According to r2SCAN, monoclinic lead yttrium osmium oxide Pb2YOsO6 (C2/m) has a crystal density of 9.35 g/cm^3 and an E_coh per atom of 5.37 eV/atom.
According to r2SCAN, monoclinic Y-Rh-Tl compound YRh3Tl2 (C2/m) has an atomic volume of 18.1 A^3/atom.
At the r2SCAN level, wurtzite-stannite Cu2CdGeS4 (Pmn21) shows an atomic volume of 19.8 A^3/atom. Measurements on Cu2CdGeS4 (Pmn21) find a volume of 19.85 Å³/atom (diffraction).
According to PBE, rhombohedral cesium thallium iodide CsTl4I5 (R-3m) has a crystal density of 5.49 g/cm^3, a decomposition energy (negative if stable) of 7 meV atom⁻¹ and an E_coh per atom of 2.38 eV/atom.
At the r2SCAN level, monoclinic lanthanum zirconium sulfide La2ZrS5 (C2/c) shows a first-step mass loss due to S release of 6.1 %.
According to PBE, Cs2LiVS4 (Fddd) has an E_f of -1.22 eV/atom.
At the PBEsol+U+V (U and V by linear response) level, monoclinic lithium cobalt chromium oxide LiCo2CrO4 (C2/m) (element: Cr) shows a PBEsol+U+V max. site moment of 2.59 μB.
According to PBE, K3VSe4 (I-43m) has a magnetization M of 0.00 μB per atom.
At the r2SCAN level, tetragonal sodium rhodium antimonide NaRhSb (P4/nmm) shows an atomic volume of 22.3 A^3/atom.
According to PBE, rhombohedral TmB3O6 (R3) (remark: 4f moments left out) has a magnetization M of 0.00 μB per atom.
According to PBEsol, hexagonal Tb-Rh-Bi compound TbRhBi (P63mc) (compare: structure) (remark: 4f levels left out) has a PBEsol equilibrium volume of 22.25 A^3/atom and a PBEsol formation energy of -0.723 eV/atom.
At the DD-RSH-CAM with spin-orbit coupling level, cubic cesium lithium actinium bromide Cs2LiAcBr6 (Fm-3m) shows a theoretical smallest vertical gap relative to the band gap E_g, both from DD-RSH-CAM of 0.00 eV.
According to PBE+U linear response, mean field, orthorhombic silver ruthenium fluoride AgRuF7 (Imma) (transition: Néel) has a mean-field Néel temperature T_N from linear-response theory of 200 K.
At the r2SCAN level, orthorhombic strontium rhodium silicide Sr2RhSi3 (Fmmm) shows a magnetization M of 0.00 μB per atom.
According to HSE06, trigonal Bi2SeS2 (P3m1) has a theoretical minimum direct energy gap of 1.21 eV.
According to r2SCAN, cubic Ti-W-Tc compound TiW5Tc2 (Pn-3m) has a crystal density of 15.65 g/cm^3, an E_coh per atom of 7.26 eV/atom and a N(E_F) of 0.407 per eV per atom.